## CaLa2Ir [#160], under an applied pressure of 2 GPa
r²SCAN+SOC results
theoretical band gap: 0.00 eV

## Hf3S5Se [#146]
rVV10 results
theoretical band gap: 0.88 eV
measured: Hf3S5Se (alloy, P-3m1): band gap 1.73 eV (300 K, optical absorption edge)

## MgZr3Ti2 [#123]
PBEsol+DMFT results
theoretical band gap: 0.00 eV

## Pb2GeSSe5 [#156]
DFT (LDA) results
theoretical band gap: 0.00 eV

## ZrMoN [#129], +1% strain along the [110] axis, no transverse cell relaxation
hybrid DFT (HSE06) results
theoretical band gap: 0.00 eV

## ordered In0.2Ga0.8Bi [#119]
LDA (VWN) results
theoretical band gap: 0.00 eV

## Mg2Cd2STe3 [Cm], -1.2% biaxial strain in the (001) plane
hybrid DFT (HSE06) results
theoretical band gap: 2.04 eV

## ordered Ga0.2Al0.8N [#87], uniaxial strain ∥ [001]: +1%
hybrid DFT (HSE06) results
theoretical band gap: 4.73 eV

## BaMgRh2N2 [#123], lattice fixed to that of CaMgRh2N2
hybrid DFT (HSE06) results
theoretical band gap: 0.00 eV

## Ca3N2 [P63/mmc]
LC-ωPBE results
theoretical band gap: 6.47 eV
measured: Ca3N2 (α, anti-bixbyite, Ia-3): band gap 1.55 eV

## TiZn2Si [#123], +2% (001) biaxial strain
rSCAN results
theoretical band gap: 0.00 eV

## KMg2Cd2P3 [#166]
r²SCAN0 results
theoretical band gap: 2.26 eV